DFT results

PBE predicts that rhombohedral Sr2CuB2O6 (R-3m, No. 166) (under an applied pressure of 12 GPa) has a volume per atom of 10.6 A^3/atom. As measured, Sr2CuB2O6 (P21/c) at ambient pressure has a volume of 12.26 Å³/atom (diffraction).
r²SCAN+rVV10 gives trigonal ordered In0.5Ga0.5P (P3m1, No. 156) a volume per atom of 22.7 A^3/atom.
PBE+U gives orthorhombic GdCuPbSe3 (Pnma, No. 62) a volume per atom of 25.2 A^3/atom.
PW91 gives cubic PtCu (Pm-3m, No. 221) (under an applied pressure of 12 GPa) a volume per atom of 13.1 A^3/atom.
PBEsol gives Bi4Se3Te3 (C2) a volume per atom of 30.6 A^3/atom.
RPBE+D3 predicts that CdZnGe2O6 (R3) has a volume per atom of 11.4 A^3/atom.
PBE gives cubic Mg7Nb (Fm-3m, No. 225) a volume per atom of 21.2 A^3/atom.
r2SCAN gives monoclinic ordered ZnTe0.5S0.5 (Cm, No. 8) a volume per atom of 23.7 A^3/atom.